Simulation summary

HSE gives CaP (calcium monophosphide) (No. 189) a calculated band-gap energy of 1.0 eV.

r²SCAN predicts that Mg<sub>6</sub>Pd (No. 63) has a calculated band-gap energy of 0.0 eV.

r²SCAN gives Li<sub>5</sub>CuAl<sub>2</sub> (No. 55) a calculated band-gap energy of 0.0 eV.

Experiment gives CdS (F-43m) a band gap of 2.42 eV (sphalerite, 298 K). HSE gives zinc blende cadmium sulfide (No. 216) a calculated band-gap energy of 2.1 eV.

r2SCAN+U predicts that Sc3CrO6 (R-3) has a calculated band-gap energy of 3.3 eV.

HSE gives Li<sub>2</sub>GeSe<sub>3</sub> (No. 36) a calculated band-gap energy of 2.6 eV.

HSE predicts that ν-dysprosium borate (remark: 4f levels left out) has a calculated band-gap energy of 7.3 eV.

As measured, TeO3 (R-3c) has a band gap of 3.25 eV (VF3-type rhombohedral (phase I, beta-TeO3), powder). DD-r2SCANH with spin-orbit coupling predicts that TeO3 (R-3c) has a calculated band-gap energy of 3.7 eV.

r2SCANh gives ZnAlAsS (No. 31) a calculated band-gap energy of 2.3 eV.

HSE predicts that SrCa<sub>2</sub>(PO<sub>4</sub>)<sub>2</sub> (No. 148) has a calculated band-gap energy of 7.6 eV.

When KSmGeSe4 (P21) is measured, the band gap is 2.2 eV. HSE gives KSmGeSe4 (P21) (remark: 4f levels left out) a calculated band-gap energy of 2.6 eV.

Measurements on MgAl2S4 (Pnma) find an optical gap of 4.33 eV (at 13 K, by optical absorption, on a single crystal). HSE predicts that MgAl<sub>2</sub>S<sub>4</sub> (magnesium thioaluminate) (No. 164) has a calculated band-gap energy of 3.0 eV.

DD-r2SCANH gives LiCa3Si2N5 (C2/c) a calculated band-gap energy of 4.4 eV.

Experiment gives TlSe (I4/mcm) a band gap of 0.73 eV (tetragonal, single crystal, indirect, optical absorption). G0W0 with spin-orbit coupling predicts that tetragonal TlSe (I4/mcm) has a calculated band-gap energy of 0.7 eV.

vdW-DF-cx gives Ba<sub>4</sub>InO (No. 63) a calculated band-gap energy of 0.0 eV.

OFR2 predicts that Co2CuGe2 (P-6m2) has a calculated band-gap energy of 0.0 eV.